When orthorhombic tridymite (silica) (space group No. 20) ([100] axis strained uniaxially by -2.4%) is calculated with Tersoff (force field), the energy relative to the unstrained structure is 1.991 meV atom⁻¹ and the uniaxial stress σ (positive in tension) is -1.669 GPa.
We ran DFT (LDA) on GaBP2 (space group R3m) (remark: doubtful: the gap is so narrow that the bands may be inverted) and found that its electron effective mass m* is 0.31 m₀.
When Al3 O6 Sc1 (space group No. 164) (-3% (0001) biaxial strain, out-of-plane dimension fixed) is calculated with GW (G₀W₀@PBE), the calculated E_gap is 6.92 eV.
When N2 Nb1 Ti1 (space group No. 160) (using the HfTiN₂ cell parameters) is calculated with DFT-PBEsol, the mean distance to the closest neighbouring atom is 2.020 Å and the ⟨d⟩ from the Nb site to its 4 NNs is 2.070 Å.
We ran PET-MAD-S 1.6 (machine-learned potential) on Al1 As1 Ga1 Sb1 (space group No. 160) (under 1 GPa) and found that its mean atomic volume is 25.4 Å³/atom.
When anatase hafnium oxide (under biaxial strain of +0.5% in the (001) plane) is calculated with DFT (r2SCAN), the electron effective mass m* is 0.61 m₀.
We ran MACE-MPA-0 (machine-learned potential) on Cd1 O6 Sc2 Sn1 (space group No. 187) and found that its shear modulus (VRH average) is 20.02 GPa, its VRH-averaged elastic modulus E is 56.65 GPa, its second-order elastic constant C11 is 200.4 GPa, its second-order elastic constant C12 is 186.8 GPa, its second-order elastic constant C13 is 79.49 GPa and its second-order elastic constant C33 is 92.20 GPa.
When C1 O5 Sb2 (space group No. 44) is calculated with vdW-DF2, the calculated E_gap is 1.15 eV.
We ran DFT-PBEsol on EuGaAl3 (space group I-4m2) (-1% biaxial strain in the (001) plane) (remark: doubtful) and found that its N(E) within ~0.2 eV of E_F is 0.367 states/eV per atom and its spin polarization near E_F is 31.49 %.
When Zr2N2O (space group P1) (-1.5% uniaxial strain along [001]) is calculated with CHGNet 0.3.0 (machine-learned potential), the energy relative to the unstrained structure is 0.894 meV atom⁻¹ and the uniaxial stress σ (positive in tension) is -1.500 GPa.
We ran HSE06@PBE on ordered Ba₀.₇₅Sr₀.₂₅O (space group No. 221) (+4.5% uniaxial deformation along [001], cell otherwise fixed) and found that its calculated direct band gap is 3.632 eV.
We ran WC on Co2 Ni2 Pd1 Pt3 (space group No. 99) and found that its calculated E_gap is 0.00 eV.
We ran DFT-PBE on a two-dimensional crystal of F4 Fe1 Mn1 and found that its E_vac − E_F is 4.86 eV.
We ran DFT-PBEsol on yttrium niobate (YNbO₄) (space group No. 4) (under 6 GPa) and found that its longest O bond length in the first coordination shell is 2.340 Å and its ΔV/V_0 is -4.387 %.
When InPO4 (Cmcm) is measured, the volume is 11.75 Å³/atom (diffraction). We ran DFT-PBEsol on InPO4 (space group P3121) and found that its mean atomic volume is 14.1 Å³/atom.
We ran GFN1-xTB (tight binding) on Hf1 N6 Ti5 (space group No. 10) (-3.6% (001) biaxial strain, out-of-plane dimension fixed) and found that its energy relative to the unstrained structure is 41.88 meV atom⁻¹ and its mean in-plane stress σ_∥ (positive = tensile) is -23.14 GPa.
We ran PBE+D3(BJ) on AgBiAsI (space group R3m) and found that its density ρ is 7.826 g/cm³, its mean distance to the closest neighbouring atom is 2.879 Å, its lattice parameter a is 4.155 Å, its c lattice constant is 22.08 Å and its ⟨d⟩ from the As site to its 6 NNs is 2.855 Å.
When unstrained TiO2 (rutile, P42/mnm) is measured, the density is 4.25 g/cm³ (synthetic). When titanium dioxide (TiO₂) (space group No. 227) (under biaxial strain of +0.75% in the (001) plane) is calculated with DFT (LDA), the density ρ is 1.856 g/cm³, the mean distance to the closest neighbouring atom is 1.797 Å, the shortest center-to-vertex distance in the O coordination polyhedron is 1.797 Å, the longest O bond length in the first coordination shell is 1.797 Å and the strain along the (001) plane normal is -1.197 %.
We ran DFT (LDA) on K1 Li1 Te1 (space group No. 129) (under biaxial strain of +1.5% in the (001) plane) and found that its energy relative to the unstrained structure is 1.258 meV atom⁻¹ and its mean in-plane stress σ_∥ (positive = tensile) is 0.602 GPa.
We ran DFT-PBEsol on Ag2 Br1 F1 (space group No. 38) (under 12 GPa) and found that its ΔV/V_0 is -16.27 %.
We ran PET-OMat-S (machine-learned potential) on Cd2 Se1 Te2 Zn1 (space group No. 44) and found that its shear modulus (VRH average) is 16.66 GPa, its VRH-averaged elastic modulus E is 43.90 GPa, its isotropic Poisson ratio (VRH) is 0.318, its polycrystalline P-wave velocity is 3.386 km/s, its transverse acoustic velocity v_T in polycrystalline form is 1.750 km/s and its Debye characteristic temperature from elastic data is 184.2 K.
We ran DFT-PBEsol on La1 Ru3 Si2 (space group No. 191) ([0001] axis strained uniaxially by -3%) and found that its N(E) within ~0.2 eV of E_F is 0.817 states/eV per atom.
When C1 Pb1 Sn1 V1 (space group No. 25) is calculated with LAK (remark: doubtful: it includes the strain energy of another functional's geometry), the ΔH_f is 0.63 eV per atom.
When cadmium metastannate (CdSnO₃) (space group No. 155) (under biaxial strain of +1% in the (112̄0) plane) is calculated with MACE-MPA-0 (machine-learned potential), the mean atomic volume is 13.5 Å³/atom.
We ran DFT-PBE on Ag1 Mo2 Pt1 (space group No. 25) ([001] axis strained uniaxially by -1%) and found that its mean atomic volume is 15.7 Å³/atom.
When Fe1 Na1 O6 Y2 (space group No. 148) is calculated with DFT (r2SCAN), the largest local spin magnetic moment μ_spin is 2.596 μB.
We ran DFT (r2SCAN) on Br1 Ta2 (space group No. 12) (using the Ta₂Cl cell parameters) and found that its N(E) within ~0.2 eV of E_F is 0.635 states/eV per atom and its Fermi velocity averaged over the Fermi surface is 4.307 10⁵ m/s.
We ran GFN1-xTB (tight binding) on ordered Sn₀.₂₅Si₀.₇₅C (space group No. 156) (under biaxial strain of +0.75% in the (0001) plane) and found that its calculated direct band gap is 2.573 eV.
We ran MACE-MPA-0 (machine-learned potential) on FeCo5Pt6 (space group Cmmm) and found that its shear modulus (VRH average) is 106.5 GPa, its VRH-averaged elastic modulus E is 276.9 GPa, its isotropic Poisson ratio (VRH) is 0.300, its polycrystalline P-wave velocity is 4.910 km/s, its transverse acoustic velocity v_T in polycrystalline form is 2.626 km/s and its Debye characteristic temperature from elastic data is 365.6 K.
We ran SevenNet-l3i5 (machine-learned potential) on Cl1 F1 Sr1 (space group No. 129) and found that its ΔH_f is -3.29 eV per atom.
When Au1 In1 (space group No. 123) is calculated with DFT-PBE, the N(E) within ~0.2 eV of E_F is 0.261 states/eV per atom and the Fermi velocity averaged over the Fermi surface is 13.28 10⁵ m/s.
We ran SevenNet-l3i5 (machine-learned potential) on As4 Cr3 Ni1 (space group No. 164) and found that its lowest Γ-point phonon frequency excluding acoustic modes (imaginary reported as negative) is 82.88 1/cm.